Computed values

- monoclinic indium gallium nitride (In₃GaN₄) in Pm, +2.4% shear strain between [010] and [100]: r²SCAN mean distance to the nearest neighbour 2.054 Å, shortest distance from Ga to its first shell of neighbours 1.951 Å, longest distance from Ga to its first shell of neighbours 2.043 Å
- tetragonal hafnium zirconium selenide (Hf₃ZrSe₈) in P4̄2m: GGA-PBEsol volume 23.0 Å³/atom
- Hf2ZrCAs in R3m: r²SCAN volume 17.8 Å³/atom
- η2-AlCu, -2.4% biaxial strain in the (100) plane: GGA-PBE computed band gap 0.00 eV; vs experimental value: unstrained AlCu (C2/m): band gap 0 eV (metallic, no gap)
- trigonal Te: GGA-PBEsol volume 32.0 Å³/atom; vs experimental value: volume 33.77 Å³/atom (diffraction)
- tetragonal In₅P₄As in I4̄m2: GGA-PBE lattice constant a 4.246 Å, lattice constant c 29.96 Å, density 4.753 g/cm³, mean distance to the nearest neighbour 2.592 Å
- C14 Laves phase TiFe2 in P63/mmc, +3% uniaxial strain along [11-20]: WC density of states within about 0.4 eV of the Fermi level 1.294 states/eV per atom, spin polarisation near the Fermi level -10.36 %, largest spin moment on one atom 1.077 μB; vs experimental value: TiFe2 (P63/mmc): ordered moment 1.4 μB (for Fe, the largest, on the 6h site, at 4 K)
- orthorhombic tantalum tungsten silicide (TaWSi₄) in Cmmm, -0.75% uniaxial strain along [001]: GGA-PBEsol longest distance from Si to its first shell of neighbours 2.666 Å, mean transverse strain 0.093 %
- Li2TeO3 in Cc: GGA-PBE (remark: doubtful) hole mass (harmonic mean over directions) 2.210 m_e
- HfZrGe2O8 in I-4, -1% uniaxial strain along [110]: GGA-PBE energy relative to the unstrained cell 0.934 meV/atom, uniaxial stress, positive in tension -2.644 GPa
- orthorhombic Ti₂N₂O in Cmc2₁: LDA (remark: doubtful) hole mass (harmonic mean over directions) 1.823 m_e
- monoclinic Ge₈SSe₇ in Pm: PBE0@PBE computed band gap 1.76 eV
- 2H-SiC in P63mc, started as wurtzite: SCAN computed band gap 2.65 eV; vs experimental value: band gap 3.3 eV (2H, indirect)
- cubic Y-Pt-Bi compound YPtBi in F4̄3m, -4.5% biaxial strain in the (111) plane: r²SCAN (remark: without LO-TO splitting) top optical phonon 181 cm-1
- cubic cadmium zinc sulfide (Cd₃ZnS₄) in P4̄3m, at 1.5 GPa: LDA (remark: without LO-TO splitting) top optical phonon 318 cm-1
- rhombohedral indium aluminum selenide (InAlSe₃) in R3c: MACE-MPA-0 (machine-learned potential) volume 23.4 Å³/atom
- orthorhombic zirconium phosphide (ZrP₂) in Pnma, +3% uniaxial strain along [010]: GGA-PBE volume 17.1 Å³/atom; vs experimental value: unstrained ZrP2 (Pnma): volume 16.69 Å³/atom (diffraction)
- monoclinic Pt₄Ni₄Ge₃Ti₅ in Pm: MACE-MPA-0 (machine-learned potential) lowest optical phonon at the zone centre (negative if imaginary) 48.94 cm⁻¹
- cubic Ni-Ag-Sn compound Ni₂AgSn in F4̄3m: revPBE density of states within about 0.2 eV of the Fermi level 0.649 states/eV per atom, mean Fermi velocity 5.509 10⁵ m/s
- tetragonal titanium niobium oxide (TiNbO₄) in I4̄m2: HSE03 net moment 0.12 μB/atom
- tetragonal thallium telluride (Tl₂Te₅) in I4/m: rev-vdW-DF2 volume 36.0 Å³/atom
- cubic Ti in Im3̄m: GGA-PBE (remark: doubtful: the cell is unstable against strain in DFT) elastic constant C11 91.70 GPa, elastic constant C12 114.1 GPa, elastic constant C44 41.23 GPa
- InSbSeTe2, sheet: HSEsol (remark: doubtful) ionization energy 5.91 eV
- alpha-LiAlO2 in R-3m, -2.4% biaxial strain in the (0001) plane: HSE06@PBE computed band gap 8.90 eV
- tetragonal nickel gallium carbide (Ni₉Ga₃C) in P4/mmm, +1.5% biaxial strain in the (001) plane: GGA-PBE lattice constant a 3.778 Å, lattice constant c 10.39 Å, density 8.388 g/cm³, mean distance to the nearest neighbour 2.250 Å, shortest distance from Ni to its first shell of neighbours 1.843 Å, longest distance from Ni to its first shell of neighbours 2.672 Å
- monoclinic MoReC₂Se₂ in P2/m: SevenNet-0 (machine-learned potential) (remark: doubtful: it relaxed to a cell whose proportions differ from the given one's by over 8%) energy of formation 0.62 eV/atom
- tetragonal scandium lead niobium oxide (ScPb₂NbO₆) in P4/mmm: GGA-PBEsol energy of formation -2.32 eV/atom
- In2GaAl3As6 in Cm, +2% biaxial strain in the (010) plane: GGA-PBE longest distance from Ga to its first shell of neighbours 2.559 Å, strain normal to the (010) plane -1.073 %
- monoclinic lanthanum lutetium aluminum oxide (La₂LuAlO₆) in C2/m: GGA-PBEsol hole mass (harmonic mean over directions) 1.335 m_e
- rhombohedral Zn₂SeTe in R3m, +1% biaxial strain in the (0001) plane: GGA-PBEsol energy relative to the unstrained cell 1.537 meV/atom, mean in-plane stress, positive in tension 1.093 GPa
- rhombohedral aluminum indium oxide (AlInO₃) in R3̄: GGA-PBEsol energy of formation -2.36 eV/atom
- tetragonal yttrium bismuth vanadium oxide (YBiV₂O₈) in I4̄m2, -1.5% biaxial strain in the (110) plane: GGA-PBEsol computed band gap 2.66 eV; vs experimental value: unstrained Bi0.5Y0.5VO4 (alloy, I41/amd): band gap 2.7 eV (diffuse reflectance onset)